Simulation summary

r2SCANh gives Bi8Ir7O32B [P1] a computed band gap of 0.00 eV. HSE06 hybrid DFT predicts that zircon-type lanthanum orthovanadate has a computed band gap of 4.58 eV. Experiment gives LaVO4 (monoclinic monazite, P21/c) a band gap of 3.5 eV (powder). r2SCAN meta-GGA gives Ag2CuPSe4 [I-4] a computed band gap of 0.63 eV. HSE06 hybrid DFT gives HgS2 [Pbca] a computed band gap of 1.81 eV. HSE06 hybrid DFT predicts that Gd5Te7 [C2/m] has a computed band gap of 0.00 eV. r2SCAN meta-GGA gives Nd63La [Fm-3m] (remark: 4f levels left out) a computed band gap of 0.00 eV. HSE06 hybrid DFT gives AlHf4C2N [P6_3/mmc] a computed band gap of 0.00 eV. evGW0 gives BiScO4 [P2/c] a computed band gap of 3.17 eV. HSE06 hybrid DFT predicts that Ga2TeS2 [Cc] has a computed band gap of 1.42 eV. HSE06 hybrid DFT gives potassium tetraperoxotantalate(V) [I-42m] a computed band gap of 5.46 eV. r2SCANh predicts that Zr2HfN4 [Pnma] has a computed band gap of 0.65 eV. r2SCAN meta-GGA gives manganese(II) ferrocyanide [P-31m] a computed band gap of 3.24 eV. r2SCAN+rVV10 predicts that orthorhombic lead dichloride has a computed band gap of 4.26 eV. In the lab, it shows a band gap of 4.86 eV (probably a direct gap, at an unstated temperature, from optical spectra, on microcrystals embedded in NaCl). r2SCAN+rVV10 predicts that C6H8N4S [C2/c] has a computed band gap of 3.07 eV. HSE06 hybrid DFT gives MgBiS2Br [C2/m] a computed band gap of 3.02 eV. HSE06 hybrid DFT gives low-temperature WLa2O6 a computed band gap of 4.77 eV. DD-r2SCANH with spin-orbit coupling gives Cu2GaAlTe4 [I-4] a computed band gap of 1.35 eV. Experimentally, Cu2GaAlTe4 (alloy, I-42d) has a band gap of 1.65 eV (film, optical absorption). r2SCANh predicts that Ti16Sn7O48C [C2/m] has a computed band gap of 3.59 eV. HSE06 hybrid DFT gives GaSnO4B [Pnma] a computed band gap of 3.96 eV. evGW0 gives Ba2GeSb2 [P21/c] a computed band gap of 0.87 eV. an optimally tuned hybrid with spin-orbit coupling predicts that BGGS [P1] has a computed band gap of 4.41 eV. When BaGa2GeS6 (trigonal, R3) is measured, the band gap is 3.26 eV. HSE06 hybrid DFT predicts that Pb3As2Te2S4 [R-3m] has a computed band gap of 0.61 eV. DD-r2SCANH with spin-orbit coupling gives AlCdCuTe3 [Cm] a computed band gap of 1.55 eV. HSE06 hybrid DFT gives high-temperature clinoenstatite (magnesium metasilicate) a computed band gap of 6.60 eV. Measurements on MgSiO3 (enstatite, Pbca) find a band gap of 8.8 eV (300 K, normal-incidence specular reflectance).